| Compound | Symmetry | Functional | Result | expt. |
|---|---|---|---|---|
| Cs4Ge2S7 | C2/c | r2SCAN+rVV10 | E_f -1.08 eV/atom | - |
| Sn2GaPt2RhY3 | Amm2 | r²SCAN | L* value 75; CIE 1976 a* coordinate -3; CIE b* 1; C* 3 | - |
| Co2Sr2O5 | Cm | r2SCAN+U | electron m* (∥ b) 9.4 mₑ; electron mass 11° off the a-axis 12 mₑ; electron effective mass m_e* at 11° from the (001) normal 19 mₑ | - |
| Fe3O2(BO3) | Pbam | r2SCAN+U | bulk modulus divided by modulus of rigidity 2.77; longitudinal acoustic velocity 7.34 km s⁻¹; transverse acoustic velocity 3.63 km s⁻¹; average sound velocity 4.07 km s⁻¹; Debye temperature (Θ_D) 562 K; theoretical minimum κ_L 1.7 W m⁻¹ K⁻¹ | - |
| Zn17NbSc | R3m | r²SCAN | unscreened free-carrier plasma energy ħω_p 3.28 eV; minimum unscreened ħω_p over polarizations 3.18 eV; lowest plasmon energy 13.11 eV; fraction of incident sunlight absorbed by an opaque specimen 41 %; T_lum (film thickness 10 nm) 16 %; width of the energy range where the principal components of Re ε differ in sign 0.00 eV | - |
| Ba3Lu2WO9 | P-3m1 | r2SCAN shifted to the HSE06 gap | photon energy at which the direct absorption coefficient reaches 1 μm⁻¹ 3.99 eV; calculated offset of the absorption onset above the band gap 0.15 eV; photon energy at which the direct absorption coefficient reaches 10 μm⁻¹ 4.72 eV; linear absorption coefficient (direct transitions, 589 nm) 0.00 per μm; theoretical maximum power conversion efficiency of a 0.5 μm thick solar cell from direct absorption 0.0 % | - |
| Pb8Y6OF32 | R-3 | HSE | calculated direct band gap 5.62 eV; calculated E_g (with SOC) 5.03 eV; calculated lowest direct energy gap with spin–orbit effects 5.06 eV | - |
| Ag15Ca2Sr2 | R-3m | r²SCAN | L* value 90; CIE 1976 a* coordinate -1; CIE b* 9; C* 9 | - |
| SrCo2As2O8 | P-1 | r2SCAN+U | electron effective mass for density of states calculations 0.47 mₑ; conduction-band effective DOS at 300 K 8.2e+18 cm⁻³; energy difference from the first conduction band to the next with the same spin 0.17 eV; hole DOS mass m_dh 18 mₑ; N_v at 300 K 1.9e+21 cm⁻³; energy separation to the next valence band of the same spin 0.01 eV | - |
| Co2MnMo | P4/mmm | r²SCAN | product of resistivity and electron mean free path along the least favourable axis 12.0 ×10⁻¹⁶ Ω m²; transport spin polarisation 42 % | - |
| C2H12F6N2Si (bis(methylammonium) hexafluorosilicate) | C2/c | r2SCAN+rVV10 | average N Bader charge -1.14 e; average H Bader charge 0.29 e; average Si Bader charge 3.41 e; average C Bader charge 0.30 e; average F Bader charge -0.87 e | - |
| LiZnN (lithium zinc nitride) | F-43m | GW (G0W0@r2SCAN) | calculated band gap 2.00 eV | band gap = 1.98 eV (photoacoustic spectroscopy) |